Computed values

At the PBE+D3(BJ) level, TiMo2ReS8 (Pmm2) (+0.5% biaxial strain in the (010) plane) shows a V/N of 17.3 Å^3/atom.
At the EAM (force field) level, PtCuAl$_2$ (P4mm) (remark: doubtful: it relaxed to a cell whose proportions differ from the given one's by over 8%) shows an incompressibility of 119 GPa.
According to PBE, FeSi-type MnSi (+3% [110] uniaxial strain) has an electronic DOS in a window of about ±0.2 eV centered on the Fermi energy of 0.626 states/eV per atom, a spin polarisation near the Fermi level of -54.19 %, a maximum atom-resolved spin moment of 1.080 Bohr magnetons, a strain energy E$_s$ of 10.24 meV per atom and an applied uniaxial stress (σ > 0 for tension) of 9.508 GPa. When unstrained MnSi (cubic B20, P213) is measured, the ordered moment is 0.4 μB (for Mn, 0 K).
At the PBE level, hexagonal CrTe (remark: not the ground state) shows an electronic DOS in a window of about ±0.2 eV centered on the Fermi energy of 1.252 states/eV per atom and a maximum atom-resolved spin moment of 3.316 Bohr magnetons. Experimentally, it has an ordered moment of 2.45 μB (NiAs type, for Cr).
According to PBE, zinc-blende GaSb (F-43m) (+0.75% uniaxial strain along [110]) has a strain energy E$_s$ of 0.298 meV per atom and an applied uniaxial stress (σ > 0 for tension) of 0.524 GPa.
At the PET-OMAD-S+D3(BJ) (machine-learned potential) level, CuInW$_2$O$_8$ (P2) (+2% [001] uniaxial strain) shows a strain energy E$_s$ of 2.424 meV per atom and an applied uniaxial stress (σ > 0 for tension) of 3.378 GPa.
According to r²SCAN+rVV10, InGa$_2$N$_2$Sb (Imm2) has an electronic DOS in a window of about ±0.2 eV centered on the Fermi energy of 0.165 states/eV per atom.
At the PBE level, Mn$_2$AuZn (P4/mmm) (under uniaxial strain of +2.25% in the [110] direction, other dimensions fixed) (remark: not the ground state) shows an electronic DOS in a window of about ±0.2 eV centered on the Fermi energy of 0.604 states/eV per atom, a Fermi velocity averaged over the Fermi surface of 4.503 10⁵ m/s, a spin polarisation near the Fermi level of -43.53 %, a maximum atom-resolved spin moment of 3.712 Bohr magnetons, a strain energy E$_s$ of 4.148 meV per atom and an applied uniaxial stress (σ > 0 for tension) of 3.799 GPa.
At the PET-OMat-S (machine-learned potential) level, W5Mo2 (Fmmm) shows an enthalpy of formation of 0.00 eV per atom.
At the r2SCAN level, a sheet of Cd2AsBr (+2.4% uniaxial strain in its plane, at right angles to a shortest lattice vector, other dimensions held) (remark: doubtful) shows an ionisation energy of 4.60 eV.
According to r2SCAN, a sheet of ordered Hf$_{0.6}$Zr$_{0.4}$S$_2$ (+1.5% uniaxial strain along the shortest lattice vector) has a transverse in-plane strain ε$_{trans}$ of -0.282 %.
At the PBE level, B1 ZnTe shows a V/N of 24.0 Å^3/atom. Experimentally, ZnTe (F-43m) has a volume of 28.22 Å³/atom (diffraction).
According to rev-vdW-DF2, YNbSe2Te2 (P-6m2) has a V/N of 27.1 Å^3/atom.
At the LAK level, rock-salt CdTe (Fm$\bar{3}$m) shows an electronic DOS in a window of about ±0.2 eV centered on the Fermi energy of 0.310 states/eV per atom and a Fermi velocity averaged over the Fermi surface of 4.731 10⁵ m/s.
At the GW (G0W0 from PBE) level, orthorhombic BaTiO$_3$ shows a theoretical electronic band gap of 4.05 eV. In the lab, BaTiO3 (perovskite, P4mm) shows a band gap of 3.3 eV (approximate).
According to PET-MAD-S 1.6 (machine-learned potential), wurtzite ZnO (P63mc) has a single-crystal elastic constant C44 of 37.76 GPa. Experimentally, it has a C44 of 42.5 GPa (hexagonal, single crystal, 293 K).
At the GLLB-SC level, Mg$_2$Cd$_4$S$_3$Se$_3$ (P3m1) (pressure: 6 GPa) shows a theoretical electronic band gap of 2.39 eV.
At the r2SCAN level, SnSi11 (C222) (+1.6% biaxial strain in the (001) plane, other dimensions held) (remark: doubtful) shows a strain energy E$_s$ of 6.306 meV per atom.
At the RPBE level, Co3PtSi4 (R3) (remark: doubtful: it includes the strain energy of another functional's geometry) shows an enthalpy of formation of -0.46 eV per atom.
At the PBEsol level, ScMn6Sn6 (P6/mmm) (spins alternating (10-11) planes) shows an electronic DOS in a window of about ±0.4 eV centered on the Fermi energy of 0.920 states/eV per atom, a maximum atom-resolved spin moment of 2.715 Bohr magnetons and an energy referenced to the solution from a ferromagnetic initial guess of 167.3 meV per Mn atom. When ScMn6Sn6 (P6/mmm) is measured, the ordered moment is 2.19 μB (for Mn, 2 K, neutron diffraction).
According to PBE, GaAlNSb (Pmc2$_1$) (cell parameters taken from GaAlNAs) has an average distance from each atom to its closest neighbor of 2.076 Å and a mean distance d$_{avg}$ of the 4 nearest atoms from the Sb site of 2.563 Å.
According to r2SCAN, ScTiO$_3$ (R$\bar{3}$c) has a V/N of 10.8 Å^3/atom.
At the Tersoff (force field) level, ordered Ge$_{0.3}$Si$_{0.7}$ (R3m) shows a Voigt–Reuss–Hill shear modulus of 54.29 GPa, a modulus of elasticity (Hill average) of 135.8 GPa, a single-crystal elastic constant C11 of 172.7 GPa, a single-crystal elastic constant C12 of 55.53 GPa, a single-crystal elastic constant C13 of 44.82 GPa and a single-crystal elastic constant C33 of 180.8 GPa.
At the LDA level, HfSiO4 (I-4m2) (-0.75% biaxial strain in the (001) plane) shows a relative change in the (001) interplanar spacing of 0.729 %.
According to PET-OMat-S (machine-learned potential), Mg$_3$Hg$_3$S$_5$Se (P3m1) has a lowest Γ-point phonon frequency excluding acoustic modes (imaginary reported as negative) of 19.57 cm⁻¹.
According to LDA, Ni8Ge3Si (P-6m2) has a theoretical electronic band gap of 0.00 eV.
According to LDA, La$_3$TiAl$_2$O$_9$ (Cmmm) has an electronic DOS in a window of about ±0.4 eV centered on the Fermi energy of 0.307 states/eV per atom, a spin polarisation near the Fermi level of 19.80 % and a maximum atom-resolved spin moment of 0.502 Bohr magnetons.
According to SevenNet-l3i5 (machine-learned potential), inverse perovskite Sc$_3$AlC has a V/N of 18.4 Å^3/atom.
According to PBEsol, Cu3Au-type Pt$_3$Sn (pressure: 7.5 GPa) has an electronic DOS in a window of about ±0.2 eV centered on the Fermi energy of 0.294 states/eV per atom and a Fermi velocity averaged over the Fermi surface of 3.209 10⁵ m/s.
At the PBE+U level, SrTiO$_3$ (P4mm) (remark: doubtful: it includes the strain energy of another functional's geometry) shows a total-energy difference E − E_Amm2 of 0.27 meV per atom.
At the LDA level, BAl$_5$N$_6$ (P3m1) shows a theoretical electronic band gap of 2.94 eV.
At the PBE level, CrAl2N3 (Pmmn) (remark: not the ground state; doubtful: it includes the strain energy of another functional's geometry) shows an enthalpy of formation of -0.99 eV per atom.